How well do first-principles methods describe SrGe3 (I4/mmm)?

Band gap: calculated: DFT (r2SCAN) 0.00 eV; r²SCAN+rVV10 0.00 eV | measured: 0 eV (a metal, no gap)
Debye temperature: calculated: DFT (r2SCAN) 289 K | measured: 287 K (polycrystal, calorimetric, normal-state heat capacity)
Lattice constant a: calculated: DFT (r2SCAN) 7.714 Å | measured: 7.787 Å (293 K, synchrotron powder XRD); 7.78 Å
Lattice constant c: calculated: DFT (r2SCAN) 12.18 Å | measured: 12.062 Å (293 K, synchrotron powder XRD)